DFT results

SnSSe [Cm], sheet, 1 layer
functional: HSE06@PBE
remark: doubtful
ionization potential: 6.62 eV

Al2In4Se3Te3, nanosheet
functional: r2SCAN
remark: doubtful
ionization potential: 5.82 eV

monoclinic Bi4SSeTe4 [C2/m], nanosheet, 1 layer
functional: PBE+D3(BJ)
ionization potential: 5.38 eV

orthorhombic As3Ga2In (100) surface [Imm2], 10.2 Å film
functional: PBE+D3(BJ)
ionization potential: 4.84 eV

orthorhombic calcium titanate (001) surface [Pnma], 10.7 Å film
functional: HSE06
ionization potential: 7.17 eV

rhombohedral Sb2Se3 [R-3m], sheet, 1 layer
functional: LDA
ionization potential: 5.70 eV
experiment: Sb2Se3 (orthorhombic, Pbnm setting, Pnma): ionisation energy 5.13 eV ((100) face, XPS valence band edge and secondary electron cut-off)

hexagonal SiSn (11-20) surface [P63mc], 8.5 Å film, hydrogen-capped
functional: MS2
ionization potential: 5.03 eV

rhombohedral AlGaP2 (11-20) surface [R3m], 7.7 Å film
functional: PBEsol
ionization potential: 5.58 eV

monoclinic Si3Sn (100) surface [C2/m], 6.6 Å film, hydrogen-capped
functional: HSE06@PBE
ionization potential: 5.07 eV

monoclinic IInTe [P21/c], nanosheet, 2 layers
functional: revPBE+D3(BJ)
ionization potential: 5.77 eV

rhombohedral HgMg2Te5Zn2 (11-20) surface [R3m], 9.0 Å film
functional: PBE
ionization potential: 5.41 eV

Ga4Te2SeS [Pm], sheet, 2 layers
functional: r2SCAN
remark: doubtful
ionization potential: 5.49 eV

In2GaAlN4 [P3m1], (11-20) surface, 8.4 Å film
functional: PBE
ionization potential: 5.39 eV

Zn3SeTe2 [P3m1], (11-20) surface, 6.4 Å film
functional: RPBE+D3
ionization potential: 5.28 eV

orthorhombic PtS4Sn (110) surface [Imma], 7.6 Å film
functional: PBEsol
ionization potential: 5.81 eV

HSi4, nanosheet, with Br for the outermost H
functional: PBEsol
ionization potential: 5.27 eV